First-principles data

Compound & Space group & Functional & Remark & Result & experimental value \\
\hline
Sc2ZrAg & Fm-3m & r²SCAN & - & largest atom-resolved magnetic moment 1.29 μB; saturation magnetization 0.43 T; unsigned degree of spin polarisation at E_F 42 %; energy change from FM to the most stable non-FM ordering 80 meV per magnetic atom & - \\
trigonal Cr2Ga4O9 & P-3c1 & r2SCAN+U & - & largest atom-resolved magnetic moment 2.42 μB; saturation magnetization 0.00 T; energy change from FM to the most stable non-FM ordering -19.8 meV per magnetic atom & - \\
monoclinic FeCaO4 & P2/c & r²SCAN & - & largest atom-resolved magnetic moment 2.11 μB; saturation magnetization 0.00 T; energy change from FM to the most stable non-FM ordering -67 meV per magnetic atom & - \\
orthorhombic GaBa3O5 & Pnma & r²SCAN & the magnetic order is undecided & largest atom-resolved magnetic moment 0.34 μB; saturation magnetization 0.07 T; unsigned degree of spin polarisation at E_F 100 %; energy change from FM to the most stable non-FM ordering 1 meV per magnetic atom & - \\
rhombohedral Mn7F16 & R-3 & r²SCAN & - & largest atom-resolved magnetic moment 4.05 μB; saturation magnetization 0.00 T; energy change from FM to the most stable non-FM ordering -7 meV per magnetic atom & - \\
tetragonal Ni8Co4Fe & I4/m & r²SCAN & - & largest atom-resolved magnetic moment 3.12 μB; saturation magnetization 1.35 T; unsigned degree of spin polarisation at E_F 61 %; energy change from FM to the most stable non-FM ordering 76 meV per magnetic atom & - \\
triclinic MnGaB2O6 & P-1 & r2SCAN+U & - & largest atom-resolved magnetic moment 3.42 μB; saturation magnetization 0.00 T; energy change from FM to the most stable non-FM ordering -2 meV per magnetic atom & - \\
NiAsO4 & I41md & r2SCAN+U & - & largest atom-resolved magnetic moment 1.16 μB; saturation magnetization 0.21 T; energy change from FM to the most stable non-FM ordering 71 meV per magnetic atom & - \\
monoclinic Gd2NaTe3 & C2/m & r²SCAN & - & largest atom-resolved magnetic moment 7.14 μB; saturation magnetization 0.00 T; unsigned degree of spin polarisation at E_F 0.00 %; energy change from FM to the most stable non-FM ordering -11 meV per magnetic atom & - \\
μ-Nb6Co7 & R-3m & r2SCAN+rVV10 & - & largest atom-resolved magnetic moment 1.89 μB; saturation magnetization 0.00 T; unsigned degree of spin polarisation at E_F 0.00 %; energy change from FM to the most stable non-FM ordering -5 meV per magnetic atom & - \\
GdCdSn & P-62m & r²SCAN & - & largest atom-resolved magnetic moment 7.32 μB; saturation magnetization 1.17 T; unsigned degree of spin polarisation at E_F 27 %; energy change from FM to the most stable non-FM ordering 50 meV per magnetic atom & - \\
tetragonal Mn3Si & I4/mmm & r²SCAN & - & largest atom-resolved magnetic moment 3.33 μB; saturation magnetization 0.26 T; unsigned degree of spin polarisation at E_F 77 %; energy change from FM to the most stable non-FM ordering -159 meV per magnetic atom & Mn3Si (DO3, Fm-3m): ordered moment 0.19 μB (for Mn, A,C site) \\
trigonal V3K3O8 & P-3m1 & r²SCAN & - & largest atom-resolved magnetic moment 1.41 μB; saturation magnetization 0.00 T; energy change from FM to the most stable non-FM ordering -10 meV per magnetic atom & - \\
triclinic V3Ti2Li3O10 & P-1 & r2SCAN+U & - & largest atom-resolved magnetic moment 1.50 μB; saturation magnetization 0.00 T; energy change from FM to the most stable non-FM ordering -26 meV per magnetic atom & - \\
trigonal VCa2O3 & P-3m1 & r2SCAN+U & - & largest atom-resolved magnetic moment 2.22 μB; saturation magnetization 0.00 T; energy change from FM to the most stable non-FM ordering -101 meV per magnetic atom & - \\
tetragonal UCuBa2O6 & I4/m & r²SCAN & - & largest atom-resolved magnetic moment 0.64 μB; saturation magnetization 0.00 T; energy change from FM to the most stable non-FM ordering -2 meV per magnetic atom & - \\
tetragonal MnCaSi & P4/nmm & r²SCAN & - & largest atom-resolved magnetic moment 3.75 μB; saturation magnetization 0.00 T; energy change from FM to the most stable non-FM ordering -297 meV per magnetic atom & ordered moment 3.27 μB (powder, for Mn, neutron diffraction) \\
tetragonal Sc3Si2 & P4/mbm & r2SCAN+rVV10 & the magnetic order is undecided & largest atom-resolved magnetic moment 0.14 μB; saturation magnetization 0.07 T; unsigned degree of spin polarisation at E_F 7 %; energy change from FM to the most stable non-FM ordering 2 meV per magnetic atom & - \\
alpha-CrSr2O4 & I4/mmm & r²SCAN & - & largest atom-resolved magnetic moment 1.59 μB; saturation magnetization 0.00 T; unsigned degree of spin polarisation at E_F 0.00 %; energy change from FM to the most stable non-FM ordering -16 meV per magnetic atom & - \\
KSbO3-type Ir3La3O11 & - & r²SCAN & the magnetic order is undecided & largest atom-resolved magnetic moment 0.44 μB; saturation magnetization 0.03 T; unsigned degree of spin polarisation at E_F 41 %; energy change from FM to the most stable non-FM ordering -12 meV per magnetic atom & - \\
monoclinic FeAsO4 & P2_1/c & r2SCAN+U & - & largest atom-resolved magnetic moment 3.90 μB; saturation magnetization 0.00 T; energy change from FM to the most stable non-FM ordering -34 meV per magnetic atom & ordered moment 4.01 μB (for Fe, 4.2 K, time-of-flight neutron powder diffraction) \\
orthorhombic Cr2SiO4 & Fddd & r2SCANh & - & largest atom-resolved magnetic moment 2.98 μB; saturation magnetization 0.00 T; energy change from FM to the most stable non-FM ordering -167 meV per magnetic atom & - \\
orthorhombic Co2Ca2GeN & Immm & r²SCAN & - & largest atom-resolved magnetic moment 1.00 μB; saturation magnetization 0.00 T; unsigned degree of spin polarisation at E_F 0.00 %; energy change from FM to the most stable non-FM ordering -32 meV per magnetic atom & - \\
monoclinic V6O13 & C2/m & r2SCAN+U & the magnetic order is undecided & largest atom-resolved magnetic moment 0.80 μB; saturation magnetization 0.21 T; unsigned degree of spin polarisation at E_F 100 %; energy change from FM to the most stable non-FM ordering 1 meV per magnetic atom & - \\